Computed values

Crystal & Space group & Case & Functional & Remark & Result & measured \\
\hline
bulk Janus 3R-MoSSe & - & - & optB88-vdW & - & average volume per atom 19.9 Å^3/atom & - \\
CeNiAs & P63/mmc & - & PET-OMat-S (machine-learned potential) & - & average volume per atom 19.2 Å^3/atom & - \\
rock-salt CaSe & - & - & LDA & - & static relative permittivity 11.8 & static permittivity 7.8 \\
tetragonal TlInTe$_2$ & - & - & PET-OMat-S (machine-learned potential) & - & formation energy from the elements -0.39 eV atom⁻¹ & - \\
Li4SrN2 & I41/amd & -0.5% biaxial strain in the (001) plane & PET-MAD-S 1.6+D3(BJ) (machine-learned potential) & - & E$_{strained}$ − E$_{unstrained}$ 0.273 meV per atom; mean in-plane stress (negative in compression) -0.670 GPa & - \\
tetragonal CrFeZnTl & P4mm & - & PBE & not the ground state & average volume per atom 16.1 Å^3/atom & - \\
trigonal CoCuSbP & P3m1 & biaxially strained by +2% in the (11$\bar{2}$0) plane, cell otherwise fixed & r2SCAN & - & average DOS within approximately ±0.2 eV of the Fermi level 0.498 states/eV per atom; mean Fermi speed 5.179 10⁵ m/s; E$_{strained}$ − E$_{unstrained}$ 9.422 meV per atom; mean in-plane stress (negative in compression) 4.560 GPa & - \\
monoclinic Pb$_2$Hg$_2$Se$_3$Te & Pm & - & MACE-MPA-0 (machine-learned potential) & - & bulk modulus 29 GPa & - \\
tetragonal Al$_4$PAs$_3$ & P$\bar{4}$m2 & - & GFN1-xTB (tight binding) & - & bulk modulus 69 GPa & - \\
cubic CoGa & Pm$\bar{3}$m & at the lattice parameters of RuGa & PBE & - & magnetic moment per atom 0.16 μB/atom & - \\
cubic AgTaO$_3$ & - & (001) biaxial strain, ε = -1% & LDA & doubtful & hole effective mass (harmonic mean over directions) 1.512 m_e & - \\
monoclinic Ti$_7$C$_2$N$_5$ & C2/m & ordering with C2/m symmetry, 43% of pairs unlike & PBE & - & average DOS within approximately ±0.4 eV of the Fermi level 0.350 states/eV per atom; energy relative to the C2/m ordering with 52% unlike pairs 3.253 meV per atom & - \\
rhombohedral Sb$_2$Se$_2$Te & R3m & biaxially strained by +2% in the (0001) plane, cell otherwise fixed & HSE06 & doubtful: the step to a band edge, which was taken from another method's bands, may not hold here & computed lowest direct band-gap energy E$_{dir}$ 0.295 eV & - \\
tetragonal BaCrSb$_2$ & I4/mmm & - & r2SCAN & - & average DOS within approximately ±0.2 eV of the Fermi level 0.656 states/eV per atom; largest local spin magnetic moment μ$_{spin}$ 3.655 μ_B & - \\
orthorhombic In & Pmmn & P = 1 GPa & PBE & - & average volume per atom 26.8 Å^3/atom & In (I4/mmm) at ambient pressure: volume 26.02 Å³/atom (diffraction) \\
cubic AgAu$_2$Pt & F$\bar{4}$3m & - & PBE & doubtful: it includes the strain energy of another functional's geometry & formation energy from the elements 0.09 eV atom⁻¹ & - \\